- corundum-type chromia, transition: Néel: r2SCAN+U fit to orders, Monte Carlo Néel temperature from energy mapping 202 K; vs expt.: Néel temperature = 307 K (corundum)
- rhombohedral lanthanum ferrite (space group R3̄c), transition: Néel: r2SCAN+U fit to orders, Monte Carlo Néel temperature from energy mapping 644 K; vs expt.: LaFeO3 (Pnma): Néel temperature = 738 K
- cubic perovskite potassium nickel trifluoride, transition: Néel: r2SCAN+rVV10 fit to orders, Monte Carlo Néel temperature from energy mapping 318 K; vs expt.: Néel temperature = 246 K (perovskite, single crystal)
- rubidium manganese palladium fluoride (Rb₂MnPdF₆) (space group P4/mmm): r2SCAN+U fit to orders, Monte Carlo Néel temperature from energy mapping 320 K
- cobalt trifluoride (CoF₃) (space group Imma): r2SCAN+U fit to orders, Monte Carlo Néel temperature from energy mapping 421 K; vs expt.: CoF3 (R-3c): Néel temperature = 460 K
- Fe₂Ca₃O₅Cl₂ (space group I4/mmm), transition: Néel: r2SCAN+U fit to orders, Monte Carlo Néel temperature from energy mapping 564 K
- iron scandium fluoride (FeScF₆) (space group R3̄), transition: Néel: r2SCAN+U fit to orders, Monte Carlo Néel temperature from energy mapping 6 K
- ReBr₂Cl₂ (space group Fdd2), transition: Néel: r2SCAN+rVV10 fit to orders, Monte Carlo Néel temperature from energy mapping 53 K
- diamminenickel(II) chloride (Ni(NH₃)₂Cl₂) (space group Cm), transition: Néel: r2SCAN+rVV10 fit to orders, Monte Carlo Néel temperature from energy mapping 131 K
- Fe₂TeF₄ (space group I4/mmm), transition: Néel: r2SCAN+U fit to orders, Monte Carlo Néel temperature from energy mapping 411 K
- cesium iron oxide (CsFeO₂) (space group I4̄2d), transition: Néel: r2SCAN+U fit to orders, Monte Carlo Néel temperature from energy mapping 842 K
- cobalt iron fluoride (CoFeF₆) (space group P2/m): r2SCAN+U fit to orders, Monte Carlo Néel temperature from energy mapping 558 K